Calculated properties

Q: What does SevenNet-0 (machine-learned potential) give for CsLiMnTe2 in I-4m2 (remark: not the ground state)?
A: The compression modulus is 18 GPa.

Q: What does LDA give for tetragonal VK3O4 in I-42m, no. 121 (under biaxial strain of +2% in the (001) plane)?
A: The cell volume per atom is 19 Å3/atom.
Experimentally, unstrained VK3O4 (I-42m) has a volume of 17.82 Å³/atom (diffraction).

Q: What does GFN1-xTB (tight binding) give for In2AlP2As in I-4m2?
A: The compression modulus is 66 GPa.

Task: estimate the MS1 result for KIrS2 in P-3m1.
Answer: electron effective mass 0.46 m0